Compound	System	Functional	Volume [Å³/atom]	measured
cubic BaFeO3	ferromagnetic (110) planes stacked antiferromagnetically	PBE	12.6	BaFeO3 (R3m): volume = 13.08 Å³/atom (293 K, diffraction)